Calculated properties

Zr4GeTe2 (space group I4/mcm, No. 140) was studied in DFT-PBE, where its average volume per atom equals 22.8 Å^3/atom. Within DFT-PBE, Y3Pt7Be2 (space group R-3m, No. 166) is found to have an average volume per atom of 17.1 Å^3/atom. Within hybrid DFT (HSE06), BeCN2 (space group P42/mmc, No. 131) is found to have an average volume per atom of 9.4 Å^3/atom. BiCl3 (space group R-3, No. 148) was studied in r2SCAN+D4, where its average volume per atom equals 31.7 Å^3/atom. Experimentally, BiCl3 (Pna21) has a volume of 27.58 Å³/atom (diffraction). FeMoCl6 (space group R3, No. 146) was studied in r2SCAN+U+rVV10, where its average volume per atom equals 23.7 Å^3/atom. TiMoI2Cl4 (space group C2) was studied in r2SCAN+U+rVV10, where its average volume per atom equals 29.7 Å^3/atom. Within HSEsol, Ag3Mg8Al3S14 (space group P21, No. 4) is found to have an average volume per atom of 21.7 Å^3/atom. Within r2SCAN+U, GdTiSbO6 (space group P312, No. 149) is found to have an average volume per atom of 12.8 Å^3/atom. Within DFT (r2SCAN), Os4Al5 (space group I4/mmm, No. 139) is found to have an average volume per atom of 13.6 Å^3/atom. YGaTeO6 (space group P-31c, No. 163) was studied in DFT (r2SCAN), where its average volume per atom equals 12.2 Å^3/atom. Within r2SCAN+U, Co2Fe2O7 (space group C2, No. 5) is found to have an average volume per atom of 13.3 Å^3/atom. Ba3Co3O8 (space group P21/m, No. 11) was studied in r2SCAN+U, where its average volume per atom equals 14.0 Å^3/atom. Ag3O (space group P-31m, No. 162) was studied in DFT (r2SCAN), where its average volume per atom equals 15.2 Å^3/atom. Measurements on Ag3O (P-31m) find a volume of 15.16 Å³/atom (diffraction). C15 ZrNi2 was studied in DFT (r2SCAN), where its average volume per atom equals 13.8 Å^3/atom. In the lab, ZrNi2 (Fd-3m) shows a volume of 13.84 Å³/atom (diffraction). Within DFT-PBE, RbSc(SeO3)2 (space group P63mc, No. 186) is found to have an average volume per atom of 17.9 Å^3/atom. When RbSc(SeO3)2 (P63mc) is measured, the volume is 16.57 Å³/atom (298 K, diffraction). alpha-Sm2S3 (space group Pnma, No. 62) was studied in DFT-PBE, where its average volume per atom equals 23.0 Å^3/atom. Within DFT (r2SCAN), LiSrAs (space group Pnma) is found to have an average volume per atom of 23.2 Å^3/atom. Experimentally, it has a volume of 23.13 Å³/atom (295 K, diffraction). SbXeF9 (space group P1, No. 1) was studied in DFT (r2SCAN), where its average volume per atom equals 16.2 Å^3/atom. Within DFT (r2SCAN), FeRuO3F2 (space group C2, No. 5) is found to have an average volume per atom of 11.0 Å^3/atom. CeAsTe (space group Pnma, No. 62) was studied in DFT (r2SCAN), where its average volume per atom equals 28.0 Å^3/atom. Within DFT (r2SCAN), Pd3Pt3Sn2Si (space group P-62m, No. 189) (spin-unpolarized) is found to have an average volume per atom of 16.3 Å^3/atom. Na3Fe2O6 (space group C2/m) was studied in DFT (r2SCAN), where its average volume per atom equals 10.9 Å^3/atom. Li3SbS4 (space group I-42m, No. 121) was studied in DFT (r2SCAN), where its average volume per atom equals 21.8 Å^3/atom. Li2TiTeO6 (space group Pnn2, No. 34) was studied in DFT (r2SCAN), where its average volume per atom equals 10.4 Å^3/atom. Within DFT (r2SCAN), BaMnNH (space group P4/nmm, No. 129) is found to have an average volume per atom of 15.6 Å^3/atom. PtAuSe3 (space group P2/m, No. 10) was studied in r2SCAN+rVV10, where its average volume per atom equals 24.3 Å^3/atom. RbCrBr3 (space group P63/mmc, No. 194) was studied in DFT-PBE, where its average volume per atom equals 31.7 Å^3/atom. NaMnO2 (space group Cmcm, No. 63) was studied in r2SCAN+U, where its average volume per atom equals 10.8 Å^3/atom. When NaMnO2 (C2/m) is measured, the volume is 10.70 Å³/atom (diffraction). Within r2SCAN+U, CrVBO7 (space group P1, No. 1) is found to have an average volume per atom of 14.6 Å^3/atom. MnNi2Be (space group P4/mmm, No. 123) was studied in DFT (r2SCAN), where its average volume per atom equals 10.2 Å^3/atom. CuS2 (space group R-3m) was studied in DFT (r2SCAN), where its average volume per atom equals 17.2 Å^3/atom. As measured, CuS2 (P21) has a volume of 15.46 Å³/atom (293 K, diffraction). Within DFT (r2SCAN), Pt2Ga3 (space group P-3m1, No. 164) is found to have an average volume per atom of 16.4 Å^3/atom. When Pt2Ga3 (P-3m1) is measured, the volume is 15.95 Å³/atom (diffraction).